{"formula": "WMo3N2", "sg": "Pmm2", "case": "+1% uniaxial strain parallel to [001]", "xc": "PET-OMat-S (machine-learned potential)", "energy relative to the unstrained cell [meV/atom]": 1.253, "uniaxial stress, positive in tension [GPa]": 3.317}
{"formula": "Rb2AsBr5", "sg": "I4mm", "xc": "PBEsol+D3(BJ)", "remark": "doubtful: it includes the strain energy of another functional's geometry", "formation energy [eV/atom]": -1.36}
{"formula": "RhNa2", "sg": "Fm-3m", "case": "at 1 GPa", "xc": "TASK", "magnetic moment [μB/atom]": 0.33}
{"formula": "GaAlSrS2Se2", "sg": "Ama2", "xc": "CAM-B3LYP", "calculated band gap [eV]": 6.93}
{"formula": "Rb2TeO4 (rubidium tellurate)", "sg": "I4/mmm", "xc": "DFT (PBEsol)", "hole mass (harmonic mean over directions) [m_e]": 2.259, "shear modulus (Hill average) [GPa]": 35.80, "Young's modulus (Hill average) [GPa]": 89.69, "elastic constant C11 [GPa]": 184.5, "elastic constant C12 [GPa]": 27.49}
{"formula": "Cd4BeSeTe4", "sg": "R3m", "xc": "r2SCAN meta-GGA", "remark": "without LO-TO splitting", "highest zone-center phonon [cm-1]": 461}
{"formula": "ZnNiAgSr", "sg": "R3m", "xc": "DFT (PBEsol)", "density of states within about 0.2 eV of the Fermi level [states/eV per atom]": 0.531, "mean Fermi velocity [10⁵ m/s]": 4.965, "shear modulus (Hill average) [GPa]": 18.86, "Young's modulus (Hill average) [GPa]": 50.94, "elastic constant C11 [GPa]": 121.1, "elastic constant C12 [GPa]": 78.37}
{"formula": "L12 Ni3Au", "xc": "DFT-LDA", "density of states within about 0.2 eV of the Fermi level [states/eV per atom]": 1.675, "mean Fermi velocity [10⁵ m/s]": 1.981, "spin polarisation near the Fermi level [%]": -77.59, "largest spin moment on one atom [μB]": 0.484}
{"formula": "ZnMg3Cd2Te6", "sg": "P1", "xc": "PET-OMat-S (machine-learned potential)", "formation energy [eV/atom]": -0.67}
{"formula": "PdV2", "sg": "P4/nmm", "case": "at 2 GPa", "xc": "r2SCAN+rVV10+SOC", "density of states within about 0.2 eV of the Fermi level [states/eV per atom]": 0.853}
{"formula": "trigonal barium disilicide", "sg": "P-3m1", "xc": "TM", "volume [Å³/atom]": 24.4, "observed": "volume 25.20 Å³/atom (diffraction)"}
{"formula": "SnMgTe2", "sg": "R-3m", "xc": "DFT (PBEsol)", "remark": "without LO-TO splitting", "highest zone-center phonon [cm-1]": 194}
{"formula": "Al6MoZr", "sg": "P4/mmm", "xc": "BEEF-vdW", "density of states within about 0.2 eV of the Fermi level [states/eV per atom]": 0.409}
{"formula": "AuAg2Sr", "sg": "R3m", "xc": "r2SCAN+SOC", "formation energy [eV/atom]": -0.36}
{"formula": "CdZn2S2Se", "sg": "P3m1", "xc": "DFT (PBEsol)", "volume [Å³/atom]": 17.9}
{"formula": "Sn3MgS2Se2", "sg": "R3m", "xc": "r2SCAN meta-GGA", "lowest optical phonon at the zone centre (negative if imaginary) [cm⁻¹]": 36.00}
{"formula": "Sr2AgZn", "sg": "Fm-3m", "xc": "HSEsol", "calculated band gap [eV]": 0.00}
{"formula": "ZnHgTe2", "sg": "P3m1", "case": "+3% biaxial strain in the (11-20) plane", "xc": "r2SCAN meta-GGA", "energy relative to the unstrained cell [meV/atom]": 13.64, "mean in-plane stress, positive in tension [GPa]": 2.203}
{"formula": "BaZnOS (barium zinc oxysulfide)", "sg": "P63mc", "xc": "HSE06 hybrid DFT", "remark": "without LO-TO splitting", "highest zone-center phonon [cm-1]": 605}
{"formula": "TaAlC2", "sg": "P4/mmm", "xc": "DFT (PBEsol)", "bulk modulus [GPa]": 272}
{"formula": "In3GaP3As", "sg": "Amm2", "case": "+1% biaxial strain in the (001) plane", "xc": "DFT (PBEsol)", "remark": "without LO-TO splitting", "highest zone-center phonon [cm-1]": 326}
{"formula": "CuNiZrSi2", "sg": "I-4m2", "case": "-1.2% uniaxial strain parallel to [100]", "xc": "HSE06 hybrid DFT", "calculated band gap [eV]": 0.00}
{"formula": "Mn2VTa", "sg": "Cmmm", "xc": "PBEsol+DMFT", "largest lasting moment of a d shell in the paramagnet [μB]": 0.111, "largest instantaneous moment of a d shell [μB]": 1.847, "mass enhancement of the quasiparticles": 1.224}
{"formula": "Ga5P4As", "sg": "I-4m2", "case": "using the Al5P4As cell parameters", "xc": "r2SCAN+rVV10", "calculated smallest direct gap [eV]": 1.711, "observed": "GaP0.8As0.2 (alloy, F-43m): smallest direct gap 2.44 eV (polycrystal, 1e+17 carriers per cm³, 300 K, electroreflectance)"}